Calculated properties

With PBEsol, we obtain for monoclinic Ba$_2$Sr$_2$PbGeS$_8$ (Pm, No. 6) a calculated direct band gap of 1.214 eV.
Calculations on rhombohedral AlB$_4$N$_3$P$_2$ (R3m, No. 160) with HSE06 yield a calculated direct band gap of 2.239 eV and a median ħω of optical transitions of 8.610 eV.
With LC-ωPBE, we obtain for monoclinic ordered Ba$_{0.25}$Ca$_{0.75}$GeO$_3$ (Pm, No. 6) (ε$_{biax}$ = -2.4% in the (100) plane) a calculated direct band gap of 8.995 eV.
Calculations on rhombohedral CB$_4$Cl$_6$O (R3m, No. 160) (P = 1 GPa) with HSE06+D3 yield a calculated direct band gap of 5.410 eV.
Calculations on cubic MgBr$_2$ (Fm-3m, No. 225) with DD-r²SCANH yield a calculated direct band gap of 4.592 eV. In the lab, MgBr2 (P-3m1) shows a band gap of 8.2 eV.
With LDA, we obtain for MoO$_3$-II (P2$_1$/m, No. 11) (+4.5% shear, axes [100] and [010]) a calculated direct band gap of 2.718 eV. Measurements on MoO3 (orthorhombic alpha-MoO3, Pnma) find a smallest direct gap of 3.2 eV (nanostructure, diffuse reflectance spectroscopy).
Calculations on rhombohedral Li$_4$CdP$_2$ (R-3m, No. 166) with HSE06@PBE yield a calculated direct band gap of 2.098 eV.
Calculations on triclinic C$_{24}$H$_{56}$BiI$_9$N$_4$ (P-1, No. 2) (ε = +3% along [010], all other strain components zero) with HISS yield a calculated direct band gap of 3.170 eV and a directionally averaged hole effective mass (harmonic mean) of 3.095 mₑ. When unstrained C24H56BiI9N4 (P-1) is measured, the optical gap is 1.58 eV (absorption onset).
Calculations on CaGe2O5 (P-1) with PBEsol yield a calculated direct band gap of 2.703 eV.
Calculations on orthorhombic Mo$_2$VReTe$_8$ (Imm2, No. 44) with MS-PBEl yield a calculated direct band gap of 0.741 eV.
With HSE06+D3(BJ), we obtain for monoclinic C$_2$H$_5$N$_3$O$_3$ (Cc, No. 9) (P = 2 GPa) a calculated direct band gap of 4.734 eV.
With TASK, we obtain for NiAs-type BaO (P6$_3$/mmc, No. 194) (P = 16 GPa) a calculated direct band gap of 3.613 eV. Experimentally, BaO (NaCl type, Fm-3m) at ambient pressure has a smallest direct gap of 3.98 eV (single crystal, 2 K, direct gap at X point).
With HISS, we obtain for orthorhombic CS$_2$ (Cmce, No. 64) (P = 4 GPa) a calculated direct band gap of 3.349 eV.
Calculations on rhombohedral Na2InBiI6 (R3) (-0.5% equibiaxial strain in (0001)) with GLLB-SC yield a calculated direct band gap of 2.745 eV.
Calculations on trigonal ordered Cd$_{0.5}$Mg$_{0.5}$Se$_{0.75}$Te$_{0.25}$ (P3m1, No. 156) with HSE06 yield a calculated direct band gap of 1.381 eV and a median ħω of optical transitions of 6.104 eV.
Calculations on trigonal PbSb$_2$O$_6$ (P-31m, No. 162) (ε$_{biax}$ = -4.5% in the (0001) plane) with LDA yield a calculated direct band gap of 2.969 eV.